Calculated properties

Formula  Symmetry  System  Method  Remark  Result  measured
MgZn₅S₅Te  P3m1, #156  As_S defect (site 5 of 5), 1 in 15  HSE  -  theoretical widest gap in the density of states around EF 1.620 eV; theoretical E_gap (HOMO-LUMO) 0.000 eV  -
Ca₃Al₂P₄  C2/c, #15  Se_P defect (6-fold site), 1 in 16  r2SCAN+rVV10  -  theoretical widest gap in the density of states around EF 1.482 eV; theoretical E_gap (HOMO-LUMO) 0.000 eV  -
In2GaAl3As6  P3m1  B substituting for In (site 2 of 2), 1 in 8  HISS  -  theoretical widest gap in the density of states around EF 1.548 eV; theoretical E_gap (HOMO-LUMO) 1.548 eV  -
Li₈TeS₃  Pm3̄m, #221  -  GGA-PBEsol  -  theoretical widest gap in the density of states around EF 2.367 eV; theoretical E_gap (HOMO-LUMO) 2.367 eV  -
K2BaMo2O8  R-3m  Nb substituting for Mo, 1 in 4  r²SCAN  -  theoretical widest gap in the density of states around EF 4.218 eV; theoretical E_gap (HOMO-LUMO) 0.067 eV  -
GaAl₅P₄As₂  P3m1, #156  Zn_Al defect (site 1 of 5), 20% Zn  DFT-LDA  doubtful  theoretical widest gap in the density of states around EF 0.252 eV  -
copper cadmium germanium selenide  Pc, #7  Li_Cd defect, 1 in 4  HSE  -  theoretical widest gap in the density of states around EF 1.150 eV; theoretical E_gap (HOMO-LUMO) 0.000 eV  undoped Cu2CdGeSe4 (α, stannite type, I-42m): band gap 1.29 eV
LaScTl₂Se₄  P2/m, #10  neutral V_Sc defect, 32-atom cell  GGA-PBEsol  -  theoretical widest gap in the density of states around EF 0.847 eV; theoretical E_gap (HOMO-LUMO) 0.000 eV  -
ZnN₄H₈Cl₂  C2/m, #12  S_Cl defect, 1 in 6  HSE  -  theoretical widest gap in the density of states around EF 3.384 eV; theoretical E_gap (HOMO-LUMO) 1.799 eV; total spin moment ms of the cell 1 Bohr magnetons; largest local magnetic moment (spin contribution) 0.664 Bohr magnetons  -
CsBa2Nb3O10  P4/mmm  neutral Ba vacancy, 32-atom cell  HSE  -  theoretical widest gap in the density of states around EF 0.827 eV; theoretical E_gap (HOMO-LUMO) 0.000 eV; total spin moment ms of the cell 2 Bohr magnetons; largest local magnetic moment (spin contribution) 0.580 Bohr magnetons  CsBa2Nb3O10 (P4/mmm): optical gap 3.25 eV (with about 10% of Ba₃Nb₅O₁₅ in the sample, at an unstated temperature, by diffuse reflectance, on a powder)
silicon(IV) sulfide  P2₁/c, #14  Sb_Si defect, 1 in 12  HSE06+D3(BJ)  -  theoretical widest gap in the density of states around EF 1.738 eV; theoretical E_gap (HOMO-LUMO) 1.120 eV; total spin moment ms of the cell 1 Bohr magnetons; largest local magnetic moment (spin contribution) 0.205 Bohr magnetons  -
BaSrNCl  R3m  K substituting for Sr, 1 in 7  HSE  -  theoretical widest gap in the density of states around EF 1.974 eV; theoretical E_gap (HOMO-LUMO) 0.219 eV; total spin moment ms of the cell 1 Bohr magnetons; largest local magnetic moment (spin contribution) 0.233 Bohr magnetons  -
CaGe₂O₅  Pbam, #55  Br_O defect (site 1 of 4), 1 in 20  HSE  -  theoretical widest gap in the density of states around EF 3.155 eV; theoretical E_gap (HOMO-LUMO) 0.000 eV  -
cassiterite (tin(IV) oxide)  -  Au_Sn defect, 1 in 8  r²SCAN  doubtful  theoretical widest gap in the density of states around EF 0.643 eV  undoped SnO2 (P42/mnm): band gap 3.5 eV (approximate)
GaBNP  -  sheet  HISS  -  theoretical widest gap in the density of states around EF 2.606 eV; theoretical E_gap (HOMO-LUMO) 2.606 eV  -
RuAgF₆  P3̄1c, #163  -  r2SCAN0  doubtful  theoretical widest gap in the density of states around EF 2.722 eV  -
Ga4AlAs5  Cm  -  HSE06@PBE  -  theoretical widest gap in the density of states around EF 1.502 eV; theoretical E_gap (HOMO-LUMO) 1.502 eV  Al0.2Ga0.8As (alloy, F-43m): band gap 1.76 eV (film, low temperature, -400 mV bias, photocurrent onset)
BeCd₂O₃  Cmc2₁, #36  -  DD-RSH-CAM  -  theoretical widest gap in the density of states around EF 3.292 eV; theoretical E_gap (HOMO-LUMO) 3.292 eV  -
KNa₄I₅  Immm, #71  -  HSE  -  theoretical widest gap in the density of states around EF 4.577 eV; theoretical E_gap (HOMO-LUMO) 4.577 eV  -
MgZn₄S₃Te₂  R3m, #160  -  GGA-PBEsol  -  theoretical widest gap in the density of states around EF 0.226 eV; theoretical E_gap (HOMO-LUMO) 0.226 eV  -
Ba₃As₂P  P6̄2m, #189  -  GGA-PBEsol  -  theoretical widest gap in the density of states around EF 0.301 eV; theoretical E_gap (HOMO-LUMO) 0.301 eV  -
MgZn3O4  Pm  N substituting for O (site 4 of 4), 12.5% N  HSE  doubtful  theoretical widest gap in the density of states around EF 1.054 eV  Mg0.25Zn0.75O (alloy, wurtzite, P63mc): band gap 3.8 eV (film, 300 K, optical absorption)
germanium carbide  P2/m, #10  -  HSE12s  -  theoretical widest gap in the density of states around EF 0.212 eV; theoretical E_gap (HOMO-LUMO) 0.212 eV  -
zirconium(IV) molybdate  P3̄m1, #164  -  evGW0@r2SCAN  -  theoretical widest gap in the density of states around EF 5.450 eV; theoretical E_gap (HOMO-LUMO) 5.450 eV  -
InGa₂P₃  P2, #3  -  HSE  -  theoretical widest gap in the density of states around EF 2.028 eV; theoretical E_gap (HOMO-LUMO) 2.028 eV  -
BaCuP₂O₇  P1̄, #2  neutral V_O defect (site 6 of 7), 44-atom cell  r²SCAN  doubtful: two programs disagree under PBEsol  theoretical widest gap in the density of states around EF 3.287 eV; theoretical E_gap (HOMO-LUMO) 0.959 eV  -
magnesium boronitride  P6₃/mmc, #194  Mn_B defect, 1 in 6  GGA-PBEsol  -  theoretical widest gap in the density of states around EF 0.588 eV; theoretical E_gap (HOMO-LUMO) 0.588 eV  -
PoSbI  C2/m, #12  Se_I defect, 1 in 12  HSE06+D3(BJ)  -  theoretical widest gap in the density of states around EF 0.598 eV; theoretical E_gap (HOMO-LUMO) 0.000 eV  -
Zn₄S₂SeTe  P3m1, #156  -  M06-2X  -  theoretical widest gap in the density of states around EF 3.951 eV; theoretical E_gap (HOMO-LUMO) 3.951 eV  -
Ba₄B₂N₄O  Cmce, #64  Sr_Ba defect (10-fold site), 1 in 16  B3PW91  -  theoretical widest gap in the density of states around EF 4.281 eV; theoretical E_gap (HOMO-LUMO) 4.281 eV  -
M-type GdTaO4  C2/c  -  RS-DDH  -  theoretical widest gap in the density of states around EF 5.938 eV; theoretical E_gap (HOMO-LUMO) 5.938 eV; largest local magnetic moment (spin contribution) 6.935 Bohr magnetons  -
FrAsH  C2/m, #12  -  r²SCAN  -  theoretical widest gap in the density of states around EF 0.683 eV; theoretical E_gap (HOMO-LUMO) 0.683 eV  -